DFT results

DFT (PBEsol) predicts that HfAu3 (space group I4/mmm) has a directionally averaged resistivity–mean free path product of 11.40 10⁻¹⁶ Ω m², a bulk resistivity × MFP, basal plane of 9.919 10⁻¹⁶ Ω m², a ρ0 × λ (∥ c) of 16.27 10⁻¹⁶ Ω m², a ν_VRH of 0.379, a longitudinal wave speed cL in a polycrystal of 3.637 km s⁻¹ and a S-wave velocity of the polycrystalline material of 1.606 km s⁻¹.

DFT (PBEsol) predicts that YAgGa (space group P-6m2) has a directionally averaged resistivity–mean free path product of 20.82 10⁻¹⁶ Ω m², a bulk resistivity × MFP, basal plane of 25.14 10⁻¹⁶ Ω m², a ρ0 × λ (∥ c) of 15.50 10⁻¹⁶ Ω m², a ν_VRH of 0.278, a longitudinal wave speed cL in a polycrystal of 4.472 km s⁻¹ and a S-wave velocity of the polycrystalline material of 2.480 km s⁻¹.

DFT (PBEsol) gives TiV3C2 (space group P3m1) (on the lattice of TiTa3C2) a directionally averaged resistivity–mean free path product of 20.34 10⁻¹⁶ Ω m², a bulk resistivity × MFP, basal plane of 21.96 10⁻¹⁶ Ω m² and a ρ0 × λ (∥ c) of 17.73 10⁻¹⁶ Ω m².

DFT (PBEsol) gives BaPdAg2 (space group R-3m) a directionally averaged resistivity–mean free path product of 16.93 10⁻¹⁶ Ω m², a bulk resistivity × MFP, basal plane of 13.59 10⁻¹⁶ Ω m², a ρ0 × λ (∥ c) of 33.35 10⁻¹⁶ Ω m², a ν_VRH of 0.344, a longitudinal wave speed cL in a polycrystal of 3.138 km s⁻¹ and a S-wave velocity of the polycrystalline material of 1.530 km s⁻¹.

DFT (PBEsol) predicts that LaZr2Ni (space group P4/mmm) has a directionally averaged resistivity–mean free path product of 12.59 10⁻¹⁶ Ω m², a bulk resistivity × MFP, basal plane of 13.13 10⁻¹⁶ Ω m², a ρ0 × λ (∥ c) of 11.62 10⁻¹⁶ Ω m², a ν_VRH of 0.333, a longitudinal wave speed cL in a polycrystal of 3.965 km s⁻¹ and a S-wave velocity of the polycrystalline material of 1.985 km s⁻¹.

In experiments on SrCuSb (P63/mmc), the longitudinal speed of sound is 4.24 km/s (at room temperature, by ultrasonic pulses, on a polycrystal) and the transverse speed of sound is 2.5 km/s (polycrystal, 295 K, ultrasonic pulse). DFT (PBEsol) gives SrCuSb (space group P-6m2) a directionally averaged resistivity–mean free path product of 46.67 10⁻¹⁶ Ω m², a bulk resistivity × MFP, basal plane of 42.02 10⁻¹⁶ Ω m², a ρ0 × λ (∥ c) of 59.96 10⁻¹⁶ Ω m², a ν_VRH of 0.246, a longitudinal wave speed cL in a polycrystal of 4.102 km s⁻¹ and a S-wave velocity of the polycrystalline material of 2.381 km s⁻¹.

DFT (PBEsol) predicts that Ti2WNi (space group P4/mmm) has a directionally averaged resistivity–mean free path product of 8.843 10⁻¹⁶ Ω m², a bulk resistivity × MFP, basal plane of 7.549 10⁻¹⁶ Ω m², a ρ0 × λ (∥ c) of 13.46 10⁻¹⁶ Ω m², a ν_VRH of 0.352, a longitudinal wave speed cL in a polycrystal of 5.213 km s⁻¹ and a S-wave velocity of the polycrystalline material of 2.491 km s⁻¹.

DFT (PBEsol) gives Ga2TeSe (space group P4mm) a directionally averaged resistivity–mean free path product of 11.97 10⁻¹⁶ Ω m², a bulk resistivity × MFP, basal plane of 9.993 10⁻¹⁶ Ω m², a ρ0 × λ (∥ c) of 19.82 10⁻¹⁶ Ω m², a ν_VRH of 0.335, a longitudinal wave speed cL in a polycrystal of 3.431 km s⁻¹ and a S-wave velocity of the polycrystalline material of 1.709 km s⁻¹.